Simulation summary

Crystal  Symmetry  Case  experiment  Functional  Remark  Result
ordered InSe₀.₅S₀.₅  P-6m2  I incorporated on the Se sublattice (ISe), 1 of 8 replaced  -  PBE+D3(BJ)  -  cell parameter a 3.979 Å; c lattice constant 16.44 Å; average distance from the dopant site to its 3 nearest neighbors 3.002 Å; change in average atomic volume 1.678 %
hafnium disulfide  -  neutral S-site vacancy (VS) in a sheet, 36 atoms per supercell  -  LDA  -  WF 5.16 eV
Pb₆SeTe₅  P2/m  -  -  PBEsol  -  cell parameter a 7.811 Å; unit cell dimension b 4.510 Å; c lattice constant 11.05 Å
Ge2ZrTiO8  C222  -  -  SevenNet-l3i5 (machine-learned potential)  -  volume per atom 12.2 Å³ per atom
Ca₂IN  R-3m  (11-20) slab, 7.5 Å thick layer  -  LDA  -  γ_surf 0.74 J m-2
Cs3BrI2  Cmmm  neutral I vacancy, 24-atom cell  -  PBE+D3(BJ)  doubtful  total magnetization of the cell 0.111 Bohr magnetons; maximum spin magnetic moment on a single atom 0.027 Bohr magnetons
Zn2SSe  P3m1  (11-20) surface, 5.8 Å film  -  HSE06@PBE  -  conduction band minimum below the vacuum level 3.16 eV
ordered SnS₁.₅Se₀.₅  P3m1  neutral H interstitial (Hᵢ), 24-atom supercell, elemental reference states  -  LDA  -  ΔE_f 0.15 eV
F₁₂O₈PbSnZr₆  F-43m  -  -  PBEsol  -  directionally averaged hole effective mass (harmonic mean) 0.858 m₀; enthalpy of mixing ΔH_mix from the Fm-3m end members PbZr₃O₄F₆ and SnZr₃O₄F₆ -0.118 meV atom⁻¹
palladium diselenide  Pa-3  Au incorporated on the Pd sublattice (AuPd), 1 of 8 replaced  -  r²SCAN  -  cell parameter a 6.270 Å; average distance from the dopant site to its 6 nearest neighbors 2.730 Å; change in average atomic volume 1.614 %
orthorhombic iron(II) disulfide  -  Cl incorporated on the S sublattice (ClS), +2% biaxial strain in the (001) plane, 1/16 doping  -  TPSS  -  total magnetization of the cell 1.001 Bohr magnetons; maximum spin magnetic moment on a single atom 0.247 Bohr magnetons
Ti  Fm-3m  (110) surface, 4.3 Å film  -  PBE  -  D(E) averaged from about 0.2 eV below to about 0.2 eV above E_F 1.377 states/eV per atom
ordered ZrAs₁.₅P₀.₅  Pm  neutral P-site vacancy (VP) (7-fold site), 24-atom supercell, elemental reference states  -  PBEsol  doubtful: it includes the strain energy of another functional's geometry  ΔE_f 2.85 eV
Se₆Sn₂Ti  C2/m  two-dimensional (2D) nanosheet, 1 layer thick  -  PBE+D3(BJ)  -  WF 5.63 eV
GaMnNi₂  I4/mmm  (100) slab, 7.6 Å thick layer  -  PBE  -  D(E) averaged from about 0.2 eV below to about 0.2 eV above E_F 0.725 states/eV per atom; near-E_F spin polarization -13.00 %; maximum spin magnetic moment on a single atom 3.775 Bohr magnetons
Rh2O3(II)-type indium(III) oxide  -  -  In2O3 (Ia-3): formation enthalpy -221.3 kcal/mol (298 K)  rSCAN  doubtful: it includes the strain energy of another functional's geometry  formation energy per atom -1.85 eV atom⁻¹
AsIn₃PSb  P3m1  (11-20) slab, 8.7 Å thick layer  -  MACE-MPA-0 (machine-learned potential)  -  γ_surf 0.39 J m-2
aluminum arsenide  -  film with its surfaces parallel to the (110) planes, around 12 angstroms thick, outermost arsenic swapped out for antimony  -  PBE  -  E_vac − E_VBM 4.64 eV
cobalt monoboride  Pnma  (001) slab, 5.8 Å thick layer  -  PBEsol  -  DOS at E_F 0.839 states/eV per atom
FeHf₂Sc₃Te₂Zr  Amm2  -  -  r²SCAN  doubtful: it includes the strain energy of another functional's geometry  formation energy per atom -0.58 eV atom⁻¹
copper  -  (110) slab, 8.7 Å thick layer  work function 4.48 eV (fcc, single crystal, (110) face, photoemission)  PBE  -  WF 4.06 eV
α-tin  -  -  volume 34.19 Å³/atom (diffraction)  PW91  -  volume per atom 37.2 Å³ per atom
Pt₃S₂Se₄  Cm  (010) slab, 7.4 Å thick layer  -  LDA  -  average nearest-neighbor distance ⟨d_NN⟩ 2.359 Å; film thickness (nucleus to nucleus) 6.087 Å; smallest interatomic separation 2.225 Å
beta-germanium nitride  P6₃/m  -  Ge3N4 (phase not stated): formation enthalpy -0.0917 eV/atom (298 K)  r²SCAN  -  formation energy per atom -0.16 eV atom⁻¹